compound	symmetry	system	functional	computed minimum direct energy gap [eV]	measured
ordered ZnS$_{0.5}$Te$_{0.5}$	P3m1	under an applied pressure of 0.5 GPa	PBE+D3(BJ)	0.250	-
wurtzite CuCl	-	under biaxial strain of +1% in the (0001) plane	GW (G0W0 from LDA)	1.546	unstrained CuCl (γ, F-43m): band gap 3.39 eV
Ba2TiZrO6	Fm-3m	-	revPBE	2.230	-
paraelectric LiNbO$_{3}$	-	under an applied pressure of 5 GPa	HSE06@PBE	4.597	LiNbO3 (R3c) at ambient pressure: smallest direct gap 4.3 eV (single crystal, 298 K, direct transition)
Br1 S3	-	ultrathin sheet	HSE06@PBE	0.813	-
ordered Mo$_{0.25}$W$_{0.75}$Se$_{1.5}$Te$_{0.5}$	-	ultrathin sheet, in-plane uniaxial ε = +1%, ⊥ shortest lattice translation	r²SCAN	1.510	-
In3GaTeSe3	P3m1	-	HSE06@PBE	0.932	-
quartz-type GaPO$_{4}$	-	under an applied pressure of 16 GPa	HSEsol	7.288	GaPO4 (P3121) at ambient pressure: band gap 7.1 eV
F1 Rb1	Fm$\bar{3}$m	with the lattice vectors of CsF	GGA-PBE	4.786	unstrained F1 Rb1 (cubic NaCl, Fm-3m): band gap 10.0 eV
Al6 As2 P1 Sb3	Cm	shear strain of +0.75% between the [100] and [010] directions	HSE06@PBE	1.060	-
Hf1 Se4 Sn1	P$\bar{3}$m1	under an applied pressure of 1.5 GPa	GW (G0W0 from PBE)	1.446	-
ordered ZnSe$_{0.25}$S$_{0.75}$	P$\bar{4}$3m	under an applied pressure of 10 GPa	HSE06@PBE	3.396	-